Calculated properties

crystal  symmetry  system  functional  remark  result  expt.
Al4AsBi3  R3m  -  DFT (r2SCAN)  -  mass per unit volume 5.651 g/cm3; average nearest-neighbour interatomic distance 2.640 Å; lattice constant a 4.378 Å; unit-cell edge length c 43.00 Å; mean bond length between the Al site and its 4 nearest neighbours 2.685 Å  -
MgHg4Se2Te3  I-4m2  -  hybrid DFT (HSE06)  doubtful: the gap is so narrow that the bands may be inverted  electron band mass 0.03 mₑ  -
Al1 Ga4 In1 Sb6  P3m1, trigonal  -  MACE-MPA-0 (machine-learned potential)  -  G$_{VRH}$ 23.59 GPa; VRH Young's modulus 60.70 GPa; elastic modulus C$_{11}$ 85.04 GPa; elastic modulus C$_{12}$ 31.14 GPa; elastic modulus C$_{13}$ 25.55 GPa; elastic modulus C$_{33}$ 92.46 GPa  -
Bi1 Cl6 Li2 Na1  R3, rhombohedral  -  DFT (r2SCAN)  -  formation energy from the elements -1.7 eV per atom  -
B2 CoGa  -  (111) in-plane biaxial strain of +1%  DFT (r2SCAN)  -  atomic volume 12 Å^3/atom  unstrained CoGa (Pm-3m): volume 11.92 Å³/atom (diffraction)
Au1 Cl2 H1 K4  P2/m, monoclinic  -  hybrid DFT (HSE06)  -  atomic volume 32 Å^3/atom  -
C3 Mo4  Cmmm, orthorhombic  -  DFT (PBEsol)  -  N(E) within ~0.2 eV of E$_{F}$ 0.425 states/eV per atom; G$_{VRH}$ 194.8 GPa; VRH Young's modulus 490.4 GPa; VRH Poisson's ratio 0.259; aggregate compressional wave velocity V$_{P}$ 8.116 km/s; polycrystalline transverse sound velocity 4.630 km/s  -
Al3 As1 Ga1 Sb3  R3m, rhombohedral  -1.5% [1-100] uniaxial strain  hybrid DFT (HSE06)  -  calculated E$_{g}$^dir 0.832 eV  -
Mg1 Ru4 Zr1  F-43m, cubic  -  DFT (LDA)  -  N(E) within ~0.2 eV of E$_{F}$ 1.111 states/eV per atom; G$_{VRH}$ 48.63 GPa; VRH Young's modulus 136.2 GPa; elastic modulus C$_{11}$ 262.5 GPa; elastic modulus C$_{12}$ 212.4 GPa; elastic modulus C$_{44}$ 75.66 GPa  -
KGdTe2  R-3m  +0.8% uniaxial strain along [0001]  r2SCAN0  -  net magnetization 1.8 μ_B/atom  -
Cu1 Ni4 W1  F-43m, cubic  -  DFT (PBEsol)  without LO-TO splitting  top zone-centre optical mode 474 1/cm  -
Bi2 Ca1 O6 Sr1  R3, rhombohedral  (10-10) in-plane biaxial strain of -0.75%  DFT (r2SCAN)  -  atomic volume 15 Å^3/atom  -
SrLuAgSe3  Cmcm  -  DFT (r2SCAN)  -  atomic volume 25 Å^3/atom  -
Mg3 Se4 Zn1  Amm2, orthorhombic  -  DFT (r2SCAN)  -  min. optical phonon freq. at Γ (imag. as negative) 54.49 1/cm  -
Fe1 Ga1 O3  P6$_{3}$/mmc, hexagonal  -  DFT (LDA)  not the ground state  net magnetization 0.9 μ_B/atom  Fe1 Ga1 O3 (orthorhombic Pc2_1n, Pna21): saturation moment per atom 0.09 μB (ceramic, 5 K, vibrating sample magnetometry)
NiAs-type AlP  -  at a pressure of 2 GPa  HSE12s  -  atomic volume 16 Å^3/atom  -
Ba3 S1 Se2  P-3m1, trigonal  -  r2SCANh  -  calculated energy gap 3.0 eV  -
Ge1 Si1 Sn1  P3m1, trigonal  -  DFT (LDA)  -  min. optical phonon freq. at Γ (imag. as negative) 35.41 1/cm  -
Al1 As1 In3 N3  Cm, monoclinic  -  MACE-MPA-0 (machine-learned potential)  -  formation energy from the elements -0.2 eV per atom  -
Cl2 Cs2 Hf1 I4  C2/m, monoclinic  -  hybrid DFT (HSE06)  doubtful  electron band mass 1.52 mₑ  -
Au1 Be1 Cu1 Se4 Si1  I-4, tetragonal  -  DFT (PBEsol)  -  calculated energy gap 0.2 eV  -
Mn1 Pb2 Sc3  P-3m1, trigonal  -  MACE-MPA-0 (machine-learned potential)  -  atomic volume 22 Å^3/atom  -
SiGe3N4  Pm  -  r2SCAN+D3(BJ)  -  electron band mass 0.45 mₑ  -
Hg1 S2 Sn1  P4/mmm, tetragonal  -  rev-vdW-DF2  -  N(E) within ~0.4 eV of E$_{F}$ 0.236 states/eV per atom  -
PtAgCu  I4mm  -  EAM (force field)  doubtful: it relaxed to a cell whose proportions differ from the given one's by over 8%  elastic modulus C$_{44}$ 70.09 GPa; VRH Poisson's ratio 0.347; aggregate compressional wave velocity V$_{P}$ 3.938 km/s; polycrystalline transverse sound velocity 1.906 km/s; Debye temperature (elastic) 262.8 K  -
S3 Sc1 Y1  C2/m, monoclinic  -  r2SCAN+rVV10  doubtful  electron band mass 0.72 mₑ  -
Ag1 P1 Sr2  R-3m, rhombohedral  -  B1WC  -  calculated E$_{g}$^dir 1.307 eV  -
Cd4 S1 Te3  Amm2, orthorhombic  -  DFT (r2SCAN)  without LO-TO splitting  top zone-centre optical mode 238 1/cm  -
Br1 Cs1 I1 K1  R3m, rhombohedral  -  PBEsol+D3  -  atomic volume 43 Å^3/atom  -
ZrAl3-type Pd$_{3}$In  -  -  LDA+SOC  -  N(E) within ~0.2 eV of E$_{F}$ 0.454 states/eV per atom  -
Pb1 S2 Zn1  Pmn2$_{1}$, orthorhombic  at a pressure of 1 GPa  hybrid DFT (HSE06)  -  calculated E$_{g}$^dir 1.686 eV  -
Au2 Mg1 Sc1 Y1  I-4m2, tetragonal  -  hybrid DFT (HSE06)  -  calculated energy gap 0.0 eV  -